| Crystal | Space group | Functional | Energy of formation [eV per atom] | experimental value |
|---|---|---|---|---|
| BaZnP2O7 | P-1 | PBE0 | -2.54 | - |
| orthorhombic SrPbO3 | Pnma | vdW-DF-cx | -1.85 | formation enthalpy -949.4 kJ/mol (powder, 298.15 K, isoperibol solution calorimetry in 6M HCl) |
| distorted inverse spinel LiCuVO4 | - | HSE06+D3 | -1.91 | - |
| NdAlO3 | R-3c | HSEsol | -3.52 | formation enthalpy -1794.1 kJ/mol (perovskite, 298 K) |
| C14 HfMn2 | P63/mmc | AM05 | -0.30 | formation enthalpy -60.9 kJ/mol (powder, high-temperature direct synthesis calorimetry) |
| LaIn3 | Pm-3m | r²SCANh | -0.62 | formation enthalpy -49.94 kcal/mol, or -0.5414 eV/atom (AuCu3 type, 298 K, DTA) |
| CsCl-type LaMg | - | HSE06 | -0.17 | formation enthalpy -24.3 kJ/mol (β-brass type, 292 K) |
| Fe2P-type Pd2Ge | - | rVV10 | -0.46 | - |
| Mo2N | I41/amd | SCAN | -0.30 | formation enthalpy -81.89 kJ/mol (powder, 298 K, combustion calorimetry) |
| AlB2-type TaB2 | P6/mmm | PET-OMat (a learned potential that was trained on PBE), at its own relaxed structure and not DFT's | -0.64 | formation enthalpy -52 kcal/mol (AlB2 type, 298 K) |
| TaNi3 | P21/m | PET-OMat (a learned potential that was trained on PBE), at its own relaxed structure and not DFT's | -0.36 | - |
| PrB6 | Pm-3m | PBEsol | -0.48 | - |
| Heusler Co2VGa | - | r2SCAN | -0.32 | formation enthalpy -113 kJ/mol (at 298 K, by direct synthesis calorimetry) |
| MnP-type PdGe | Pnma | PBEsol | -0.51 | - |
| InF3 | R-3c | revPBE+D3 | -2.43 | formation enthalpy -1189.9 kJ/mol (298 K) |
| ZrSiS | P4/nmm | revPBE | -1.16 | - |